[HSE06@PBE] molybdenum diselenide, nanosheet, uniaxial ΔL/L_0 = -1.2% along the in-plane direction orthogonal to a shortest lattice vector: theoretical direct gap E_g,dir = 1.969 eV
[PBE0] Hf3Ge3N8 (R3): theoretical direct gap E_g,dir = 3.349 eV
[HSE06@PBE] GeCO4 (#216): theoretical direct gap E_g,dir = 5.158 eV
[DFT-HSE06] Sc2InGaO6 (#146), +1.5% (0001) biaxial strain: theoretical direct gap E_g,dir = 4.752 eV
[DFT-HSE06] Ag3IBr2 (#164): theoretical direct gap E_g,dir = 1.539 eV
[DFT-r2SCAN] Si2CO6 (#5): theoretical direct gap E_g,dir = 7.029 eV
[DFT-PBEsol] ScAlN2 (#166): theoretical direct gap E_g,dir = 1.464 eV
[HSE06@PBE] CdZnS2 (#156), uniaxially strained by -1.2% along [0001]: theoretical direct gap E_g,dir = 2.500 eV
[revPBE] chalcopyrite MgSiN2 (I-42d), -0.5% uniaxial strain along [001]: theoretical direct gap E_g,dir = 3.728 eV; vs measured: MgSiN2 (Pna21): smallest direct gap 6.35 eV (film, optical transmittance)
[DFT-HSE06] MgCdF4 (#65): theoretical direct gap E_g,dir = 6.636 eV
[HSEsol] YScTa2O8 (#3), biaxially strained by +1.6% in the (001) plane, cell otherwise fixed: theoretical direct gap E_g,dir = 5.663 eV
[DFT-PBEsol] hexagonal lithium peroxide: theoretical direct gap E_g,dir = 1.968 eV; vs measured: optical gap 3.0 eV (powder, 295 K, UV/Vis diffuse reflectance)